DFT results

Task: estimate the PET-OMAD-S (machine-learned potential) result for LiMgPdSn (F-43m).
Answer: cell volume per atom 16.6 Å³/atom
As measured, LiMgPdSn (F-43m) has a volume of 16.54 Å³/atom (diffraction).

Task: estimate the GGA-PBEsol result for cubic ZrN.
Answer: ρ 7.397 g/cm³, average distance from each atom to its closest neighbor 2.277 Å, lattice constant a 4.555 Å and N-site bond length averaged over the 6 nearest neighbours 2.277 Å
In experiments on it, the density is 7.1 g/cm³ and a = 4.567 Å (NaCl type).

Task: estimate the GGA-PBEsol result for cubic MgCu2Ge (#225) (remark: doubtful: the cell is unstable against strain in DFT).
Answer: C11 82.89 GPa, C12 101.5 GPa and C44 24.50 GPa

Task: estimate the PBE0 result for rock-salt BaS (Fm-3m) (+1.5% biaxial strain in the (111) plane).
Answer: calculated E_gap 3.93 eV
Measurements on unstrained BaS (rock salt, Fm-3m) find a band gap of 3.8 eV.